- Cr2MnO4 (space group Fd-3m): r²SCAN+rVV10 mean atomic volume 10.5 A^3/atom; vs experiment: volume = 10.72 Å³/atom (diffraction)
- As2Se3 (space group Pnma), (100) surface: HSE06, as a correction to r²SCAN+rVV10 HSE06 ionization potential 5.25 eV, electron affinity χ calculated with HSE06 4.06 eV
- (001) Ta2FeS6 surface (space group Cm), no spin: r²SCAN+rVV10 surface energy σ 0.19 J/m^2
- In8NiMg7F40 (space group P-1): r²SCAN (remark: the magnetic order is undecided) largest atom-resolved magnetic moment 1.72 μ_B, net magnetization 0.03 T, ferromagnetic stabilization energy relative to the lowest competing magnetic order 0.0 meV per magnetic atom
- CaSiN2 (space group I-42d), no spin: r²SCAN ΔE_f -1.43 eV per atom
- RbClF (space group P4/mmm): r²SCAN+rVV10 total magnetic moment per atom 0.00 μB/atom
- HgCd4O5 (space group I4/m): r²SCAN mean atomic volume 13.3 A^3/atom
- Na3AsSe3 (space group P213): DD-r²SCANH with spin-orbit coupling DD-r²SCANH E_g(min. direct) − E_g(fundamental) 0.04 eV
- Mn4Fe3Al (space group C2/m), (111) surface: r²SCAN surface energy σ 2.07 J/m^2
- InAsTe3 (space group P21/m): HSE mean atomic volume 38.2 A^3/atom
- B20 CoSi: r²SCAN with the RPA's correction RPA-corrected average energy of a set of vacancies 1.06 eV
- (2-1-16) Hf2Te3 surface (space group R-3): r²SCAN+rVV10 vacuum work function 3.94 eV
- (10-12) Zr5Sb3P surface (space group P63/mcm): r²SCAN vacuum work function 3.60 eV
- Pd3Te4 (space group R-3m): vdW-DF-cx theoretical energy gap 0.00 eV; vs experiment: Pd1.5Te2 (alloy): band gap = 0 eV (a metal, no gap)
- KGe3As3 (space group Pnma): r²SCAN+rVV10 ΔE_f -0.25 eV per atom
- Ag3CsSe2 (space group C2/m): r²SCAN+rVV10 ΔE_f -0.53 eV per atom